With r2SCAN meta-GGA, we obtain for Cu2Pt5Si in Pbam an average volume per atom of 14.0 Å³ per atom.

With r2SCAN+rVV10, we obtain for Pb4Zr3TiO12 in I4mm a net magnetization of 0.00 μB per atom.

With r2SCAN meta-GGA, we obtain for Hf7TeO16 in P1 a G of 95 GPa and an E of 245 GPa.

With r2SCAN+U, we obtain for calcium titanium trioxide in R-3 a computed band gap of 4.26 eV. Experiment gives CaTiO3 (Pnma) a band gap of 3.5 eV (approximate value).

With r2SCAN meta-GGA, we obtain for Cs6Rb8Si4Te3F24 in R-3m an enthalpy of formation of -2.98 eV/atom.

With r2SCAN meta-GGA, we obtain for Hf2Te in C2/m a ρ of 10.07 g/cm3, an energy above the lowest-energy combination of other phases of 26 meV per atom, an atomization energy per atom of 5.55 eV/atom and a DOS(EF) of 0.58 per eV per atom.

With r2SCAN+rVV10, we obtain for Ac4Si3(100) surface in I-43d a surface energy of 1.00 J m⁻².

With r2SCAN meta-GGA, we obtain for Si9O2N6 in P21 a G of 87 GPa and an E of 217 GPa.

With r2SCAN meta-GGA, we obtain for Heusler AlTiPd2 a G of 33 GPa and an E of 92 GPa.

With RPBE, we obtain for Pt2Ta8C7(0001) surface in P-3m1 (remark: on (0001), O next to Pt, H to Pt and Ta) a RPBE energy of H2O fragments coadsorbed on neighboring sites of 0.76 eV.

Calculations on Mg3La4O9 in Cmc21 with HSE06 hybrid DFT yield an average volume per atom of 13.6 Å³ per atom.

With HSE06 hybrid DFT, we obtain for Rh2CaO4 in Pnma an enthalpy of formation of -1.61 eV/atom.

Calculations on the (100) surface of Sc3ThTiCN4 in C2/m with r2SCAN meta-GGA yield a surface energy of 0.60 J m⁻².

Calculations on Zn4PSe2I in I-42m with r2SCAN meta-GGA yield an average volume per atom of 24.0 Å³ per atom.

Calculations on Cu2PaAs2 in C2/m with r2SCAN+rVV10 yield a largest atomic magnetic moment of 0.79 μ_B, a magnetization of 0.12 T, an absolute spin polarisation at the Fermi level of 90 % and a lowest energy among non-FM spin configurations, referenced to FM of 7 meV per magnetic atom.

Calculations on PtSrF6 in R-3 with r2SCAN0 yield a computed band gap of 6.33 eV.

Calculations on AlThLa2C in P4/mmm with r2SCAN meta-GGA yield a net magnetization of 0.00 μB per atom.

Calculations on Al4Ga2O9(01-12) surface in P-3c1 with r2SCAN meta-GGA yield a surface energy of 1.79 J m⁻².

With r2SCAN meta-GGA, we obtain for Pd4Fe3(001) surface in C2/m a surface energy of 1.80 J m⁻².

Calculations on AlGaAg2Te4(121) surface in I-4 with r2SCAN+rVV10 yield a surface energy of 0.52 J m⁻².

With r2SCAN+rVV10, we obtain for BiPb2RbSe4 in Pmm2 an enthalpy of formation of -0.68 eV/atom.

With r2SCAN meta-GGA, we obtain for the (010) surface of Ti2FeCo3GaGe in Cmme a surface energy of 2.15 J m⁻².

Calculations on the (001) surface of PbGa2S4 in Fddd with r2SCAN+rVV10 yield a surface energy of 0.39 J m⁻².

Calculations on YMg3AsO16S3 in P-4m2 with a hybrid's calculation of manganese's light (HSE06 ΔSCF on r2SCAN+U's structure, scaled to measurement) yield a Mn²⁺ emission energy of 2.58 eV.